DFT results

InCdLi2 (space group F-43m) by r2SCAN meta-GGA → volume per atom 18.9 Å3/atom
C4H9NO4Se (space group Pc), +1.6% biaxial strain in the (001) plane by r2SCAN+D3(BJ) (remark: doubtful: the cell may not be fully relaxed) → average electron effective mass 2.36 m₀
BaSb2O6 (barium antimonate) (space group C2/c) by DFT (PBEsol) (remark: doubtful: it relaxed to a cell whose proportions differ from the given one's by over 8%) → calculated Eg (direct) 2.502 eV
ordered Cd0.25Hg0.5Zn0.25Te (space group R3m), on the lattice of MgHg2ZnTe4 by GW (G0W0@r2SCAN) → calculated energy gap 0.74 eV
InZr6Hf (space group Amm2), -1.6% uniaxial strain along [001] by r2SCAN+SOC → mean density of states in a window of roughly ±0.4 eV centred on EF 1.151 states/eV per atom
ordered AlP0.4As0.2Sb0.4 (space group R3m), R3m order with 21% unlike pairs by N12 → direction-averaged hole mass mh (harmonic mean) 0.292 m₀
Al3PtTi2 (space group P63/mmc) by WC → mean density of states in a window of roughly ±0.4 eV centred on EF 0.909 states/eV per atom, spin polarisation in the vicinity of the Fermi level -6.89 %, largest atomic spin magnetic moment 0.399 μB
CsNa2Cl3 (space group P-3m1) by HSE06 hybrid DFT → softest optical mode frequency at q = 0 (negative if unstable) 56.47 cm-1
PtAg (space group P4/mmm) by SevenNet-l3i5 (machine-learned potential) → E_f 0.03 eV atom⁻¹
Pt2Pu2Ge (space group P4/mbm) by DFT (PBEsol) (remark: not the ground state) → density ρ 15.45 g cm⁻³, mean NN distance 2.765 Å, lattice parameter along the a axis 7.300 Å, c 3.835 Å, average nearest-neighbor distance at the 4-coordinate Ge site 2.855 Å
rock-salt indium monotelluride by PET-MAD-S 1.6 (machine-learned potential) → volume per atom 30.3 Å3/atom [lab value: volume 29.22 Å³/atom (diffraction)]
PbHgS (space group P3m1) by DFT-LDA → strong-absorption onset (α = 10 μm⁻¹) 1.194 eV, R(589 nm) 48.67 %, refractive index n (λ = 589 nm) 4.641, imaginary refractive index (589 nm) 2.084, refractive index n (λ = 193 nm) 0.716, imaginary refractive index (193 nm) 1.496